{"formula": "C4N4PbS4Sr", "sg": "C2, #5", "xc": "PBEsol", "εs": 14.7}
{"formula": "Sr4YSc7O16", "sg": "Pm", "case": "at 4 GPa", "xc": "PBEsol", "lowest zone-centre optic mode frequency (negative when imaginary) [cm-1]": 93.25, "average ε∞": 4.561, "zero-frequency electronic refractive index (directional average)": 2.136}
{"formula": "Ag2AlAu2", "sg": "I4/mmm, #139", "case": "on the lattice of Pd2Ag2Al", "xc": "r²SCAN", "ρλ product along [001] [10⁻¹⁶ Ω m²]": 11.92}
{"formula": "Mn2GeS4", "sg": "I-42m", "xc": "vdW-DF-cx", "maximum atom-resolved spin moment [Bohr magnetons]": 3.793, "measured": "Mn2GeS4 (orthorhombic, Pnma): ordered moment = 4.7 μB (for Mn, 4.2 K)"}
{"formula": "rock-salt ScSe", "sg": "Fm-3m", "xc": "r²SCAN", "a [Å]": 5.460, "density [g/cc]": 5.056, "average nearest-neighbor distance [Å]": 2.730, "measured": "a = 5.437 Å (diffraction)"}
{"formula": "CdMgSc8Zr2", "sg": "I4/mmm, #139", "xc": "PBEsol", "remark": "without LO-TO splitting", "highest Γ-point phonon frequency [cm-1]": 259}
{"formula": "HV2", "sg": "C222, #21", "case": "on the lattice of Ta2H", "xc": "SCAN", "DOS within ~0.2 eV of EF [states/eV per atom]": 0.861, "avg. Fermi velocity vF [10⁵ m/s]": 2.536}
{"formula": "Al4RhW3", "sg": "Cmmm, #65", "xc": "BEEF-vdW", "average volume per atom [Å³/atom]": 15.1}
{"formula": "AsCdISr", "sg": "R-3m, #166", "xc": "LDA", "average volume per atom [Å³/atom]": 30.4}
{"formula": "MgNa2SnTe4", "sg": "P2/m, #10", "xc": "HSE06", "calculated band gap Eg [eV]": 0.00}
{"formula": "V6MoRh", "sg": "Cmmm", "xc": "r²SCAN", "a [Å]": 5.995, "unit cell dimension b [Å]": 8.552, "lattice parameter c [Å]": 4.204, "density [g/cc]": 7.774, "average nearest-neighbor distance [Å]": 2.576}
{"formula": "Ag6AsPS8", "sg": "Pm", "xc": "LDA", "electron band mass [mₑ]": 0.14}
{"formula": "Cu3AsTe4", "sg": "P-43m", "case": "at 0.5 GPa", "xc": "HSE06", "average volume per atom [Å³/atom]": 26.5}
{"formula": "Br2HY", "sg": "P6_3/mmc, #194", "case": "+1.2% biaxial strain in the (0001) plane", "xc": "rSCAN", "calculated band gap Eg [eV]": 3.98}
{"formula": "Zn4Te3Se", "sg": "P-43m", "xc": "LDA", "calculated band gap Eg [eV]": 1.07}
{"formula": "Au2BaMg", "sg": "R-3m, #166", "xc": "HSE06", "Debye temperature from elastic constants [K]": 168.8}